* Sn4S7Se [Pm], +3% uniaxial strain along [100]: PBE+D3(BJ) unit cell dimension a 6.576 angstrom, b 3.667 angstrom, c lattice constant 11.56 angstrom, ρ_calc 4.634 g/cm^3, average nearest-neighbour interatomic distance 2.594 angstrom, minimum first-shell distance around Sn 2.583 angstrom
* W3NbSe8 [Pmm2], +2.4% axial strain in the [100] direction: PBE+D3(BJ) unit cell dimension a 3.396 angstrom, b 12.62 angstrom, c lattice constant 5.716 angstrom, ρ_calc 8.652 g/cm^3, average nearest-neighbour interatomic distance 2.540 angstrom, minimum first-shell distance around Nb 2.577 angstrom
* cuprite (Cu2O), +3% (111) biaxial strain: PBE unit cell dimension a 4.316 angstrom, ρ_calc 5.936 g/cm^3, average nearest-neighbour interatomic distance 1.867 angstrom, minimum first-shell distance around Cu 1.858 angstrom, distance from Cu to its farthest first-shell neighbor 1.875 angstrom, lattice strain Δd/d0 of the (111) planes -4.987 %; vs experiment: unstrained Cu2O (Pn-3m): a = 4.27 Å (diffraction); unstrained Cu2O (cuprite, Pn-3m): density 6.1047 g/cm³ (X-ray)
* TiCr2S4 [C2/m], -2% axial strain in the [001] direction: PBEsol unit cell dimension a 12.56 angstrom, b 3.384 angstrom, c lattice constant 5.863 angstrom, ρ_calc 4.201 g/cm^3, average nearest-neighbour interatomic distance 2.349 angstrom, minimum first-shell distance around S 2.321 angstrom
* Cr2VO6 [P4_2/mnm]: PBE+U unit cell dimension a 4.561 angstrom, c lattice constant 8.837 angstrom
* rock-salt SmO, under an applied pressure of 6 GPa: PBE unit cell dimension a 4.950 angstrom, ρ_calc 9.111 g/cm^3, average nearest-neighbour interatomic distance 2.475 angstrom, minimum first-shell distance around Sm 2.475 angstrom, distance from Sm to its farthest first-shell neighbor 2.475 angstrom, volume change -5.032 %; vs experiment: SmO (Fm-3m) at ambient pressure: a = 4.988 Å (diffraction)
* gamma-GaSe, +1% (0001) biaxial strain: PBE+D3(BJ) unit cell dimension a 3.818 angstrom, c lattice constant 23.64 angstrom, ρ_calc 4.966 g/cm^3, average nearest-neighbour interatomic distance 2.473 angstrom, minimum first-shell distance around Ga 2.452 angstrom, distance from Ga to its farthest first-shell neighbor 2.494 angstrom; vs experiment: unstrained GaSe (hexagonal, P63/mmc): density 5.03 g/cm³; unstrained GaSe (hexagonal, c = 23.86 polytype, R3m): a = 3.74, c = 23.86 Å
* NbFeCaSrO6 [F-43m]: PBE (remark: doubtful: the run may have ended in a false, metastable or unconverged electronic or spin state) unit cell dimension a 7.857 angstrom, ρ_calc 5.101 g/cm^3, average nearest-neighbour interatomic distance 2.117 angstrom, minimum first-shell distance around Ca 2.778 angstrom, distance from Ca to its farthest first-shell neighbor 2.778 angstrom